| formula | space group | functional | worst-case Pourbaix instability ΔG$_{pbx}$ normalised per cobalt atom (pH = 14, E = −0.2 to 0.2 V) [eV] |
|---|---|---|---|
| AlCo$_3$Fe$_2$ | Cmmm, no. 65 | derived from a Pourbaix diagram (r²SCAN, with tabulated energies of ions and oxides) | 1.973 |